First-principles data

With r2SCAN meta-GGA, we obtain for Cr substituting for Fe in H4FeO2Br2 (C2/m) (1 in 5) a largest spin moment on one atom of 3.513 μB.
With DFT (PBEsol), we obtain for Pt$_{2}$USi$_{2}$ (Fmmm) a largest spin moment on one atom of 1.932 μB. Experimentally, Pt2USi2 (P4/nmm) has an ordered moment of 1.67 μB (for U).
With r2SCAN meta-GGA, we obtain for CuGdS$_{2}$ (P2$_{1}$/c) a largest spin moment on one atom of 7.001 μB.
With optB86b-vdW+U, we obtain for copper(II) metasilicate (Pmma) (remark: not the ground state) a largest spin moment on one atom of 0.762 μB.
With PBEsol+SOC, we obtain for KGeVCl$_{6}$ (P312) a largest spin moment on one atom of 1.989 μB and a largest orbital moment on one atom, in size of 0.056 μB.
With HISS, we obtain for Mo$_{2}$VCsO$_{8}$(10-10) (P-3m1) (9.8 Å film) a largest spin moment on one atom of 0.791 μB.
Calculations on H$_{4}$CuBO$_{4}$Cl (P4/n) with r2SCAN meta-GGA yield a largest spin moment on one atom of 0.749 μB.
With HSE06 hybrid DFT, we obtain for Fe$_{2}$EuBaO$_{5}$ (P4/mmm) (remark: not the ground state) a largest spin moment on one atom of 6.043 μB.
Calculations on NiCuO$_{2}$ (C2/m) with TASK (remark: doubtful) yield a largest spin moment on one atom of 1.533 μB.
Calculations on a neutral In vacancy in In2GaAl4P7 (Imm2) (28-atom cell) with DFT (PBEsol) yield a largest spin moment on one atom of 0.263 μB.
Calculations on AlMnTlF$_{6}$ (P312) with r2SCAN+rVV10 yield a largest spin moment on one atom of 4.443 μB.
With DFT (PBEsol), we obtain for a film, in (100) orientation, of NiCoIr$_{2}$ (about 7 Å thick, with Fe for the outermost Co) a largest spin moment on one atom of 2.924 μB.
Calculations on CoAuS$_{2}$(10-10) (R-3m) (4.8 Å film) with r2SCAN meta-GGA (remark: doubtful) yield a largest spin moment on one atom of 1.994 μB.
Calculations on Co$_{2}$CuSrF$_{8}$(010) (Cmmm) (10.8 Å film) with HSE06 hybrid DFT yield a largest spin moment on one atom of 2.731 μB.
Calculations on the (11-20) surface of TlMnSbI6 (P312) (11.3 Å film) with DFT (PBEsol) yield a largest spin moment on one atom of 4.394 μB.
With DFT-LDA, we obtain for OsCrTlO$_{6}$ (P312) (remark: doubtful: the moment doesn't fit the electron count, so bands are partly filled on this k-mesh) a largest spin moment on one atom of 1.415 μB.
Calculations on NiCo$_{2}$Rb$_{2}$S$_{4}$(110) (Fmmm) (4.9 Å film) with HSE12s yield a largest spin moment on one atom of 2.250 μB.
Calculations on a film, in (11-20) orientation, of V$_{3}$PO$_{7}$ (about 8 Å thick (on the ordered crystal's own axes), with Mn for the outermost V) with HISS yield a largest spin moment on one atom of 4.264 μB.
Calculations on osmium(IV) chloride (Cmmm) with r2SCAN-L yield a largest spin moment on one atom of 1.333 μB.
With HSE12, we obtain for corundum-type divanadium trioxide (R-3c) a largest spin moment on one atom of 1.673 μB. In the lab, it shows an ordered moment of 1.2 μB (for V).
With r2SCAN meta-GGA, we obtain for neutral interstitial O in NiCO$_{5}$ (P1) (35-atom cell) a largest spin moment on one atom of 1.526 μB.
With r2SCAN meta-GGA, we obtain for the (11-20) surface of MnCu3Al6 (P3m1) (6.1 Å film) a largest spin moment on one atom of 3.797 μB.
Calculations on a Ga-on-Be substitution in Be$_{2}$SrK$_{2}$F$_{8}$ (R-3m) (1 in 8) with DFT (PBEsol) (remark: doubtful: two programs disagree under PBEsol) yield a largest spin moment on one atom of 0.162 μB.
With HSE12, we obtain for cubic quadruple perovskite Mn$_{7}$LaO$_{12}$ a largest spin moment on one atom of 3.740 μB. Measurements on Mn7LaO12 (C2/m) find an ordered moment of 3.86 μB (for Mn, the largest, on the A-site manganese, at 1.5 K, by neutron diffraction, on a powder).
Calculations on NiCsC$_{2}$N$_{2}$Cl (I4/mmm) with PBEsol+SOC yield a largest spin moment on one atom of 1.473 μB and a largest orbital moment on one atom, in size of 0.105 μB.
Calculations on cotunnite-type manganous fluoride(010) (10.5 Å film) with HSE06 hybrid DFT (remark: not the ground state) yield a largest spin moment on one atom of 4.452 μB.
With HSE06 hybrid DFT, we obtain for VCaRbI$_{5}$Cl (P1) a largest spin moment on one atom of 1.978 μB.
Calculations on vanadium(II) selenide (Cmcm) with TM yield a largest spin moment on one atom of 2.326 μB.
Calculations on ordered USi$_{0.5}$Ge$_{0.5}$O$_{4}$ (I-4) with LDA (VWN) yield a largest spin moment on one atom of 1.726 μB.
Calculations on a neutral In vacancy (site 2 of 5) in In5Al3P7As (R3m) (64-atom cell) with vdW-DF yield a largest spin moment on one atom of 0.592 μB.
With PBEsol+SOC, we obtain for ReTl$_{2}$Cl$_{2}$Br$_{4}$ (C2/m) (remark: not the ground state) a largest spin moment on one atom of 2.164 μB and a largest orbital moment on one atom, in size of 0.053 μB.
With DFT-LDA, we obtain for TbAgTe2 (P-421m) (remark: not the ground state) a largest spin moment on one atom of 6.085 μB.